First-principles data

According to LDA, Si$_3$CGe$_2$ (P3m1) (at 4 GPa) has a calculated bandgap of 0.00 eV. At the rev-vdW-DF2 level, LiCoPO$_4$ (I-4) shows a calculated bandgap of 0.92 eV. Experimentally, LiCoPO4 (Pnma) has an optical gap of 4.6 eV (powder, main absorption edge in diffuse reflectance).